Computed values

When unstrained TeO3 (R-3c) is measured, the volume is 11.27 Å³/atom (diffraction). beta-TeO3 (uniaxial [0001] strain of +1.6%) was studied in PET-OMat-S (machine-learned potential), where its volume equals 12.2 Å³ per atom.
InGa2AlP4 (No. 82) was studied in HSE06, where its lowest optical phonon at the zone centre (negative if imaginary) equals 100.4 cm⁻¹.
Within PBEsol, WZrC2 (P-6) is found to have a volume of 11.9 Å³ per atom.
Within SCAN, Al5Sb3O3 (No. 25) is found to have a volume of 22.5 Å³ per atom.
Within r²SCAN, Ba2TiMnSe6 (No. 164) (remark: not the ground state) is found to have a density of states within about 0.2 eV of the Fermi level of 0.219 states/eV per atom, a spin polarisation near the Fermi level of 45.55 % and a largest spin moment on one atom of 3.294 μB.
Within PBEsol, InAlPAs (Cc) (remark: without LO-TO splitting) is found to have a highest zone-center phonon of 427 cm⁻¹.
Experimentally, unstrained TiC (Fm-3m) has a volume of 10.13 Å³/atom (diffraction). Within r²SCAN, rock-salt TiC (Fm-3m) (+0.5% uniaxial strain along [110]) is found to have a volume of 10.2 Å³ per atom.
Within PBEsol, SrCoCu2O4 (No. 123) is found to have a volume of 12.9 Å³ per atom.
Within HISS, VTiCN (No. 160) (at a pressure of 2.5 GPa) is found to have a calculated band gap of 0.00 eV.
Within SevenNet-0 (machine-learned potential), BaSr3O4 (No. 221) (+2% (001) biaxial strain) is found to have a lowest optical phonon at the zone centre (negative if imaginary) of 35.94 cm⁻¹.
Within rev-vdW-DF2, RbVN2 (No. 227) is found to have a longitudinal speed of sound in a polycrystal of 6.399 km/s, a transverse speed of sound in a polycrystal of 3.123 km/s and an elastic Debye temperature of 399.8 K.
Within SOGGA11-X, GaBAs2 (No. 160) (+0.5% (10-10) biaxial strain) is found to have a calculated band gap of 2.71 eV.
Within r²SCAN, MoW2N3 (No. 8) is found to have a volume of 10.2 Å³ per atom.
Ba3NF3 (No. 221) was studied in PBEsol, where its bulk modulus equals 54 GPa.
Within PBEsol, BaSrCuGe (No. 160) is found to have a density of states within about 0.2 eV of the Fermi level of 0.819 states/eV per atom, a mean Fermi velocity of 2.607 10⁵ m/s, a shear modulus (Hill average) of 7.87 GPa, a Young's modulus (Hill average) of 20.64 GPa, an elastic constant C11 of 48.03 GPa and an elastic constant C12 of 6.64 GPa.
Within PBEsol, In4BAs2PSb2 (No. 8) (-2.4% (001) biaxial strain) is found to have an energy relative to the unstrained cell of 10.05 meV/atom and a mean in-plane stress, positive in tension of -2.593 GPa.
Zr2RuSi2 (No. 71) was studied in PBEsol, where its phonon-limited resistivity at 300 K equals 37.1 μΩ cm.
HgSc2SeTe3 (No. 1) was studied in r²SCAN, where its volume equals 35.5 Å³ per atom.
Within HSE06, SnSi5C6 (No. 21) is found to have a calculated band gap of 2.26 eV.
As measured, unstrained TaSe2 (2H, P63/mmc) has a band gap of 0 eV (a metal, no gap). TaSe2 (No. 166) (shear strain of +3.38% between the [1-100] and [11-20] directions) was studied in HSE06+D3(BJ), where its calculated band gap equals 0.00 eV.
Within r²SCAN, CaIrGaZn (R3m) is found to have a density of 7.352 g/cm³, a mean distance to the nearest neighbour of 2.624 Å, a lattice constant a of 4.285 Å, a lattice constant c of 15.66 Å and a mean distance from the Zn site to its 6 nearest neighbours of 2.599 Å.
CoCu2Sn2 (No. 187) was studied in PBEsol, where its lowest optical phonon at the zone centre (negative if imaginary) equals 105.8 cm⁻¹.
CdGaAlSSe3 (No. 1) (+2% (001) biaxial strain) was studied in PBEsol, where its calculated band gap equals 1.86 eV.
Within r2SCAN+D3(BJ), K2ThBr6 (No. 162) is found to have a density of 3.660 g/cm³, a mean distance to the nearest neighbour of 2.945 Å, a lattice constant a of 8.045 Å, a lattice constant c of 6.391 Å and a mean distance from Br to its 3 nearest neighbours of 3.131 Å.